Simulation summary

AlNO<sub>4</sub> (P2<sub>1</sub>, monoclinic)
functional: PBEsol
remark: without LO-TO splitting
top zone-centre optical mode: 1065 cm⁻¹

Hf<sub>2</sub>SnSiO<sub>8</sub> (I-4m2, tetragonal), (100) biaxial strain, ε<sub>∥</sub> = +4.5%, ε<sub>⊥</sub> = 0
functional: PBEsol
remark: without LO-TO splitting
top zone-centre optical mode: 835 cm⁻¹

antifluorite Mg<sub>2</sub>Ge (Fm-3m, cubic)
functional: AM05
remark: without LO-TO splitting
top zone-centre optical mode: 268 cm⁻¹

HfVSn<sub>2</sub>S<sub>8</sub> (C2/m, monoclinic)
functional: MACE-MPA-0 (machine-learned potential)
remark: without LO-TO splitting
top zone-centre optical mode: 323 cm⁻¹

Ba<sub>2</sub>AlTaO<sub>6</sub> (Fm-3m, cubic)
functional: MACE-MPA-0 (machine-learned potential)
remark: without LO-TO splitting
top zone-centre optical mode: 742 cm⁻¹

GeSi2C2Sn (Imm2)
functional: MACE-MPA-0 (machine-learned potential)
remark: without LO-TO splitting
top zone-centre optical mode: 680 cm⁻¹

β-Si3N4 (P63/m), started as P63/m
functional: PBEsol
remark: without LO-TO splitting
top zone-centre optical mode: 1040 cm⁻¹
lab value: highest zone-centre phonon = 1047 cm⁻¹ (Raman)

TaNbSb<sub>2</sub> (Imm2, orthorhombic)
functional: SevenNet-0+D3(BJ) (machine-learned potential)
remark: doubtful: it relaxed to a cell whose proportions differ from the given one's by over 8%; without LO-TO splitting
top zone-centre optical mode: 220 cm⁻¹